[DFT-PBEsol] ScIn2GaN4 (R3m), Cd_{In} center (site 2 of 2), substitution level 1/8: substitution energy E_sub = 1.57 eV
[DFT (r2SCAN)] Pt5Al (P4/mmm): ΔEf = -0.42 eV atom⁻¹
[r²SCAN0] CaC2 (P42/mnm): calculated bandgap = 4.17 eV
[DFT (r2SCAN)] α′-Ag3In (Pm-3m), Ni substituting for Ag, 1 in 24: a = 4.167 Å, average distance from the dopant site to its 12 nearest neighbors = 2.887 Å, change in cell volume per atom = -1.275 %
[hybrid DFT (HSE06)] (11-20) MgYAu4Zn2 surface (R-3m), d_slab = 9.0 Å (remark: doubtful: it includes the strain energy of another functional's geometry): surface energy γ = 1.01 J/m2
[DFT (r2SCAN)] Sr2MgRh4As3 (C222), Sn_{As} center (4-fold site), substitution level 1/9: a = 5.916 Å, unit-cell parameter b = 5.905 Å, lattice constant c = 10.84 Å, average distance from the dopant site to its 4 nearest neighbors = 2.807 Å, change in cell volume per atom = 1.147 %
[hybrid DFT (HSE06)] YZrCo2 (P4/mmm), W substituting for Zr, 1 in 8: density of electronic states g(E) within roughly 0.4 eV on either side of the Fermi level = 0.443 states/eV per atom, spin polarization near the Fermi level = 24.64 %, total magnetic moment per cell = 13.22 μ_B, maximum site-projected spin moment = 1.677 μ_B
[DFT (r2SCAN)] Zr3GeO (Cmcm): density of electronic states g(E) within roughly 0.2 eV on either side of the Fermi level = 0.351 states/eV per atom
[PET-OMAD-S (machine-learned potential)] WP2 (C2/m), Ta_{W} center, substitution level 1/12: substitution energy E_sub = -0.85 eV
[vdW-DF-C09] (100) MnAlGe surface (Pnma), d_slab = 6.2 Å (remark: doubtful: a missing or small moment may come from starting with too little spin, or none): calculated bandgap = 0.00 eV [experiment: bulk MnAlGe (P4/nmm): band gap = 0 eV (metallic, no gap)]
[DFT (r2SCAN)] Pb3GeO8 (P2): atomic volume = 12.6 A^3/atom
[DFT-PBEsol] In5Al3P7As (R3m): calculated largest gap near EF = 0.645 eV, calculated HOMO-LUMO energy gap ΔEHL = 0.645 eV
[hybrid DFT (HSE06)] (10-10) CoPt2Ni3 surface (P-3m1), d_slab = 4.6 Å (remark: doubtful: the run may have ended in a false, metastable or unconverged electronic or spin state): net spin moment = 0.96 μB/atom
[DFT (r2SCAN)] SrN6 (Fddd), S_{N} center (3-fold site), substitution level 1/36: total magnetic moment per cell = 1 μ_B, maximum site-projected spin moment = 0.189 μ_B
[DFT (LDA)] (110) MgSc2Fe surface (P4/mmm), d_slab = 8.8 Å (remark: doubtful: it includes the strain energy of another functional's geometry): surface energy γ = 1.54 J/m2
[DFT-PBEsol] Ir3Si (I4/mcm), Rh_{Ir} center (13-fold site), substitution level 1/24: density of electronic states g(E) within roughly 0.4 eV on either side of the Fermi level = 0.595 states/eV per atom
[hybrid DFT (HSE06)] Co2FeAl (I4/mmm): calculated bandgap = 0.00 eV
[DFT (r2SCAN)] Pd2B (Pnnm), Ga substituting for Pd, 1 in 16: a = 4.561 Å, unit-cell parameter b = 5.286 Å, lattice constant c = 3.184 Å, average distance from the dopant site to its 3 nearest neighbors = 2.286 Å, change in cell volume per atom = 0.814 %
[hybrid DFT (HSE06)] Mg6RhPt (C2/m): density of electronic states g(E) within roughly 0.4 eV on either side of the Fermi level = 0.273 states/eV per atom
[MACE-MPA-0 (machine-learned potential)] YGaAl2 (P4/mmm), Pb_{Al} center, substitution level 1/16: substitution energy E_sub = 0.58 eV
[DFT (r2SCAN)] Sc6RuP2 (P31m), Ti_{Sc} center (11-fold site), substitution level 1/18: density of electronic states g(E) within roughly 0.4 eV on either side of the Fermi level = 0.875 states/eV per atom
[r²SCAN+D4] (10-10) Cs3Rb2AuBi2 surface (R-3m), d_slab = 9.1 Å: calculated bandgap = 0.00 eV
[AM05] FeAlGe (P4/nmm): density of electronic states g(E) within roughly 0.2 eV on either side of the Fermi level = 0.608 states/eV per atom
[DFT (r2SCAN)] Ti3W5 (C2/m): density of electronic states g(E) within roughly 0.4 eV on either side of the Fermi level = 0.909 states/eV per atom